Simulation summary

magnesium telluride in R3m, No. 160, pressurized to 2 GPa / DFT-PBEsol / volume per atom 31.8 Å³ per atom [experimental value: MgTe (P63mc) at ambient pressure: volume 32.42 Å³/atom (diffraction)]
V$_{2}$Ni$_{5}$Pd in I4/mmm, No. 139 / r²SCAN+rVV10 / net spin moment 0.28 Bohr magnetons per atom
BaLaSn$_{2}$Ge$_{2}$ in P-3m1, No. 164 / SCAN+rVV10 (remark: doubtful: it includes the strain energy of another functional's geometry) / E$_{f}$ -0.67 eV per atom
ordered Ga$_{0.25}$Al$_{0.75}$Sb$_{0.75}$As$_{0.25}$ in Pmm2, No. 25, -0.75% (100) biaxial strain / revTPSS / computed bandgap energy 0.66 eV
Co$_{4}$RuWSi$_{4}$ in Cmmm, No. 65 / MACE-MPA-0 (machine-learned potential) / E$_{f}$ -0.19 eV per atom
AgInTe2 in I-42d, -2.4% biaxial strain in the (100) plane, other dimensions held / DFT-PBEsol (remark: without LO-TO splitting) / highest phonon wavenumber at q = 0 (without LO–TO splitting) 178 1/cm [experimental value: unstrained AgInTe2 (I-42d): highest zone-centre phonon 168 cm⁻¹ (far-infrared reflectivity)]
InGa$_{3}$BSb$_{5}$ in R3m, No. 160 / PET-OMat-S (machine-learned potential) (remark: without LO-TO splitting) / highest phonon wavenumber at q = 0 (without LO–TO splitting) 516 1/cm
ZrTiAgIn in P4mm, No. 99, in the ZrTiCuIn lattice / HSEsol (remark: doubtful) / mean magnitude of the group velocity on the Fermi surface 3.722 10⁵ m/s
CuAgIn$_{2}$S$_{4}$ in I-4, No. 82 / DFT-r2SCAN / ω$_{max}$(Γ) of the simulation cell 319.2 1/cm / excess enthalpy over a mechanical mixture of I-42d CuInS$_{2}$ and I-42d AgInS$_{2}$ 6.040 meV/atom
CaHgBr$_{2}$ in R-3m, No. 166 / MS-PBEl (remark: doubtful: it relaxed to a cell whose proportions differ from the given one's by over 8%) / E$_{f}$ -1.59 eV per atom
ordered GaSe$_{0.75}$S$_{1.25}$ in P1, No. 1, +1.2% (001) biaxial strain / DFT-r2SCAN / lowest zone-center optical phonon frequency (negative if imaginary) 52.44 1/cm / mean electronic dielectric constant ε$_{∞}$ 6.220 / n$_{avg}$ (long-wavelength limit, mean over directions) 2.494
HfSeTe in P3m1, No. 156, (0001) in-plane biaxial strain of +3%, no out-of-plane cell relaxation / r²SCAN+D3(BJ) (remark: without LO-TO splitting) / highest phonon wavenumber at q = 0 (without LO–TO splitting) 191 1/cm
cubic rubidium hexafluorogermanate / GLLB-SC / computed minimum direct band gap 11.01 eV
Mg$_{2}$ZrS$_{2}$O$_{2}$ in Cm, No. 8 / MACE-MPA-0 (machine-learned potential) / G$_{Hill}$ 28.68 GPa / E$_{Hill}$ 75.59 GPa / ω$_{max}$(Γ) of the simulation cell 499.6 1/cm / excess enthalpy over a mechanical mixture of C2/m Mg$_{2}$ZrO$_{4}$ and C2/m Mg$_{2}$ZrS$_{4}$ 110.2 meV/atom / Poisson's ratio (Voigt–Reuss–Hill average) 0.318 / polycrystalline longitudinal sound velocity 5.898 km s⁻¹
Mg3AlGaO6 in R3m / MACE-MPA-0 (machine-learned potential) / elastic tensor component C$_{44}$ 52.39 GPa / Poisson's ratio (Voigt–Reuss–Hill average) 0.369 / polycrystalline longitudinal sound velocity 7.574 km s⁻¹ / polycrystalline shear wave velocity 3.446 km s⁻¹ / Debye temperature Θ$_{D}$ from the average sound velocity 515.8 K
Sc$_{6}$Ga$_{2}$N in Fm-3m, No. 225, +0.5% (001) biaxial strain / SCAN / computed bandgap energy 0.00 eV